Computed values

TiPt2Si6 [P-3m1]; OFR2; mean atomic volume 16.0 A^3/atom
1T-NbSe<sub>2</sub>, uniaxially strained by -1.2% along [1-100]; GFN1-xTB (tight binding); mean atomic volume 17.2 A^3/atom; vs lab value: unstrained NbSe2 (P-6m2): volume 22.24 Å³/atom (diffraction)
intermetallic Mo<sub>3</sub>Ir<sub>2</sub> [No. 123]; PET-OMAD-S (machine-learned potential); mean atomic volume 14.8 A^3/atom
Li4OBr2 [I4/mmm]; PET-OMat-S (machine-learned potential); mean atomic volume 15.4 A^3/atom
intermetallic NbRu<sub>5</sub>Al<sub>4</sub> [No. 123], 6 GPa; GGA-PBEsol; mean atomic volume 13.4 A^3/atom
anti-CdI2-type Ti<sub>2</sub>O [No. 164], uniaxially strained by -2% along [1-100]; GGA-PBEsol; mean atomic volume 11.8 A^3/atom
LaLu<sub>2</sub>TaO<sub>7</sub> (lanthanum lutetium tantalum oxide) [No. 63], (001) biaxial strain, ε = +1.5%; SevenNet-0+D3(BJ) (machine-learned potential); mean atomic volume 13.5 A^3/atom
RbMgCuTe<sub>2</sub> (rubidium magnesium copper telluride) [No. 119], uniaxially strained by +3% along [110]; HSE; mean atomic volume 30.9 A^3/atom
C<sub>4</sub>H<sub>10</sub>N<sub>2</sub>O<sub>2</sub> [No. 62], (100) biaxial strain, ε = +1.6%; r2SCAN+D4; mean atomic volume 9.5 A^3/atom; vs lab value: unstrained C4H10N2O2 (Pnma): volume 10.03 Å³/atom (293 K, diffraction)
intermetallic Co<sub>2</sub>Ni<sub>2</sub>Cu<sub>3</sub> [No. 44], 16 GPa; PET-OMat-S (machine-learned potential); mean atomic volume 10.4 A^3/atom
intermetallic TaVAl<sub>6</sub> [No. 65]; r²SCAN; mean atomic volume 15.1 A^3/atom
FeCo<sub>2</sub>Ge<sub>4</sub> (iron cobalt germanide) [No. 12], (001) biaxial strain, ε = +0.8%; GGA-PBEsol; mean atomic volume 14.3 A^3/atom
intermetallic Pd<sub>4</sub>Au<sub>5</sub> [No. 139]; GGA-PBEsol; mean atomic volume 15.8 A^3/atom
TaW3Se8 [P-6m2], +0.8% biaxial strain in the (0001) plane; GFN1-xTB (tight binding); mean atomic volume 19.0 A^3/atom
Li<sub>2</sub>SnGeTe<sub>4</sub> [No. 8]; GGA-PBEsol; mean atomic volume 29.0 A^3/atom
AgNi2Sn4 [R-3m]; LDA; mean atomic volume 19.0 A^3/atom
TlPbI<sub>2</sub>Br [No. 47], 2 GPa; r²SCAN; mean atomic volume 39.2 A^3/atom
La<sub>4</sub>BiS<sub>7</sub> (lanthanum bismuth sulfide) [No. 115], 4 GPa; LDA; mean atomic volume 21.6 A^3/atom
ScB<sub>2</sub>C [No. 51]; r²SCAN; mean atomic volume 9.8 A^3/atom
Ca<sub>2</sub>LaInS<sub>4</sub> (calcium lanthanum indium sulfide) [No. 10]; PET-OMat-S (machine-learned potential); mean atomic volume 25.8 A^3/atom
Ta4AuC2Sb [P-6m2]; PET-MAD-S 1.6 (machine-learned potential); mean atomic volume 15.2 A^3/atom
Sn<sub>2</sub>OF<sub>2</sub> [No. 137]; GGA-PBEsol; mean atomic volume 16.8 A^3/atom; vs lab value: Sn2OF2 (C2/m): volume 18.87 Å³/atom (diffraction)
TiCr4Mo2 [R-3m]; MACE-MPA-0 (machine-learned potential); mean atomic volume 13.6 A^3/atom
tetragonal SrSnO<sub>3</sub>, 3 GPa; PET-OMat-S (machine-learned potential); mean atomic volume 13.5 A^3/atom; vs lab value: SrSnO3 (Pnma) at ambient pressure: volume 13.07 Å³/atom (diffraction)